First-principles data

Crystal; Symmetry; Case; Theory; Result; experiment
tetragonal TiCaO3 perovskite; -; under uniaxial strain of +1.5% in the [110] direction; MACE-MPA-0 (machine-learned potential); mean atomic volume 11.6 Å³ per atom; unstrained TiCaO3 (I4/mcm): volume = 11.76 Å³/atom (298 K, diffraction)
Ti4Mo3; Cm; +2% biaxial strain in the (010) plane, other dimensions held; PET-MAD-S 1.6 (machine-learned potential); "elastic strain energy 13.36 meV per atom; average in-plane normal stress (+ tensile, − compressive) 6.372 GPa"; -